First-principles data

TiCrRu4Ir2 (Cmmm) by HSE06 → atomic volume 13.4 A^3/atom
zincblende zinc monoselenide, +1.5% strain applied along the [111] axis by r2SCAN → atomic volume 22.9 A^3/atom [expt.: unstrained ZnSe (F-43m): volume 22.55 Å³/atom (diffraction)]
NaBrF2 (P63/mmc) by BEEF-vdW → atomic volume 19.5 A^3/atom
monoclinic Ca3In6BiSb2 (C2/m, no. 12) by HSE06 → atomic volume 27.6 A^3/atom
β-Ga2O3 (C2/m), -2.4% biaxial strain in the (100) plane by r2SCAN → atomic volume 10.3 A^3/atom [expt.: unstrained Ga2O3 (C2/m): volume 10.44 Å³/atom (273 K, diffraction)]
Ba2PtZnN (P4/mmm) by SevenNet-l3i5 (machine-learned potential) → atomic volume 25.6 A^3/atom
monoclinic HfNiTi2Si4 (Pm, no. 6) by mBEEF → atomic volume 14.9 A^3/atom
orthorhombic TaW3Mo2 (Cmm2, no. 35) by HISS → atomic volume 15.9 A^3/atom